DFT-r2SCAN run on double perovskite Ba2NiMoO6 finished: average volume per atom = 13.0 Å^3/atom [experiment: volume = 13.03 Å³/atom (diffraction)]
DFT-r2SCAN run on cubic Hf3MoN4 in Pm-3m, ISPIN = 1 finished: volumetric mass density = 12.68 g/cm3, cohesive energy per atom = 6.96 eV per atom, DOS at the Fermi level = 0.544 per eV per atom
G0W0@HSE06 with spin-orbit coupling run on SrSn3Te4 in P4/mmm finished: E_inv (G0W0, negative for inverted bands) = 0.37 eV, G0W0 class margin = 0.37 eV
DFT-r2SCAN run on tetragonal LaCoSi3 in I4mm finished: bulk modulus = 120 GPa